{"formula": "TmHg₃", "sg": "P6₃/mmc", "xc": "r2SCAN", "density [g cm⁻³]": 14.10, "E_hull (compound itself excluded from the hull) [meV per atom]": -38, "electronic density of states at the Fermi level N(E_F) [per eV per atom]": 0.47}
{"formula": "Ti2WCo9", "sg": "R3m", "xc": "r2SCAN", "net spin moment [μB/atom]": 0.59}
{"formula": "Ti5AlC3H", "sg": "P3m1", "xc": "r²SCAN+rVV10", "V/N [Å^3/atom]": 11.7}
{"formula": "Ba₂OBr₂", "sg": "P3̄m1", "xc": "HSE06", "calculated band-gap energy [eV]": 4.25}
{"formula": "CuSnSbSe₃", "sg": "Pmn2₁", "xc": "r²SCAN with independent particles and HSE06's gap", "maximum theoretical power conversion efficiency (PCE) of a solar absorber layer 50 nm thick [%]": 8.6}
{"formula": "NaSiC2", "sg": "P-3m1", "case": "gap: HSE06, wavelength: 589, thickness: 500", "xc": "r²SCAN with independent particles and HSE06's gap, at long wavelengths", "long-wavelength refractive index (IPA)": 2.26, "Δn(ω→0) in the IPA": 0.056}
{"formula": "Li₂MgPb", "sg": "Fm3̄m", "xc": "r2SCAN", "net spin moment [μB/atom]": 0.00}
{"formula": "SrAl2Sb2O7", "sg": "R32", "xc": "time-dependent r²SCAN", "energy loss at the strongest EEL peak by time-dependent density functional theory [eV]": 20.2}
{"formula": "IrOF4", "sg": "I4/m", "xc": "r²SCAN+D4", "net spin moment [μB/atom]": 0.00}
{"formula": "NbS₂Br₂", "sg": "C2/m", "xc": "a calculation of effective masses (r²SCAN on HSE06+D3's structure, without spin-orbit coupling)", "hole effective mass in the lightest direction [m0]": 1.17, "hole effective mass in the heaviest direction [m0]": 9.18, "energy separation between the highest and second-highest valence bands at the VBM k-point [eV]": 1.08, "minimum interband spacing to the next-higher band over near-edge electron states [eV]": 0.57, "closest approach in energy of the top valence band to the next lower band around the VBM [eV]": 0.76}
{"formula": "NbBrCl₃", "sg": "C2/m", "xc": "HSE06", "calculated minimum vertical gap between the valence and conduction bands [eV]": 2.05}
{"formula": "La2NBrCl2", "sg": "C2/c", "xc": "r2SCAN", "V/N [Å^3/atom]": 26.0}
{"formula": "LiScF4", "sg": "P2/c", "xc": "r2SCAN", "density [g cm⁻³]": 3.16, "E_coh per atom [eV/atom]": 5.40}
{"formula": "Si₂(CN₂)N₂", "sg": "Aea2", "xc": "HSE06", "calculated band-gap energy [eV]": 5.77}
{"formula": "K₂CaGe₂Te₂O₁₂", "sg": "P3̄", "xc": "HSE06+D3", "calculated band-gap energy [eV]": 5.22}
{"formula": "NiRhH₂", "sg": "R3̄m", "xc": "r2SCAN", "density [g cm⁻³]": 9.43, "E_coh per atom [eV/atom]": 3.65, "electronic density of states at the Fermi level N(E_F) [per eV per atom]": 0.59}
{"formula": "TiNb₂Mo", "sg": "F4̄3m", "xc": "linear response in PBEsol", "λ_ep": 1.25, "experiment": "TiNb2Mo (alloy, Im-3m): electron–phonon coupling constant = 0.55 (by McMillan's formula, McMillan formula from Tc and Debye temperature)"}
{"formula": "Sc₂TcCu", "sg": "P4/mmm", "xc": "r2SCAN", "V/N [Å^3/atom]": 17.0}
{"formula": "La₂GaAlO₆", "sg": "R3̄", "xc": "HSE06", "calculated band-gap energy [eV]": 5.76}
{"formula": "Cs2PdAt6", "sg": "I4/mmm", "xc": "r²SCAN+rVV10", "V/N [Å^3/atom]": 43.2}
{"formula": "TiTaCAs", "sg": "P-3m1", "xc": "r2SCAN", "V/N [Å^3/atom]": 13.7}
{"formula": "Rb₆HgTe₄", "sg": "P6₃mc", "xc": "r²SCAN+rVV10", "V/N [Å^3/atom]": 43.4}
{"formula": "CaUF6", "sg": "Amm2", "xc": "r²SCAN+U", "remark": "the magnetic order is undecided", "net spin moment [μB/atom]": 0.25}
{"formula": "Tl2BaTe2", "sg": "P-3m1", "xc": "a fit to the RPA's screening (on r²SCAN's bands)", "screening wave vector [Å⁻¹]": 1.10}